monoclinic SrSiP₂ (C2/c) / DD-r2SCANH with spin-orbit coupling / calculated VBM–CBM gap: 1.78 eV
beta-magnesium molybdate / an optimally tuned hybrid with spin-orbit coupling / calculated VBM–CBM gap: 6.25 eV; vs experimental value: optical gap = 4.97 eV (the energy at which the edge's Urbach tails converge, from 100 to 500 K, by optical absorption, on a single crystal)